DFT results

Task: estimate the rev-vdW-DF2 result for IIn4SSe2 (No. 8).
Answer: atomic volume 29.6 Å^3/atom

Task: estimate the GLLB-SC result for ordered W0.25Mo0.75Se1.25Te0.75 (No. 156).
Answer: calculated band-gap energy 0.65 eV

Q: What does DFT (PBEsol) give for C5NbTa2W2 (No. 166)?
A: The formation energy per atom is -0.32 eV atom⁻¹.

Task: estimate the DFT (PBEsol) result for O5RbV2 (No. 59).
Answer: formation energy per atom -2.43 eV atom⁻¹

Measurements on unstrained BN (hexagonal, AA' stacking, P63/mmc) find a highest zone-centre phonon of 1366 cm⁻¹ (Raman spectroscopy).
Q: What does rev-vdW-DF2 give for hexagonal boron nitride (under uniaxial strain of -2.4% in the [11-20] direction, other dimensions fixed) (remark: without LO-TO splitting)?
A: The maximum zone-center phonon frequency (no LO-TO splitting) is 1424 cm^-1.

Q: What does DFT-LDA give for yttrium orthoaluminate (No. 167) ((0001) plane strained biaxially by +2%, remaining dimensions unchanged)?
A: The strain energy Es is 13.36 meV atom⁻¹ and the mean in-plane normal stress in the tension-positive convention is 10.58 GPa.

Q: What does GW (G0W0@PBEsol) give for AsBrNaY (No. 160) ((0001) plane strained biaxially by +2%, remaining dimensions unchanged)?
A: The calculated smallest direct gap is 3.141 eV.

Task: estimate the PBE+D3(BJ) result for NbS8W3 (No. 25).
Answer: longest center-to-vertex distance in the S coordination polyhedron 2.451 angstrom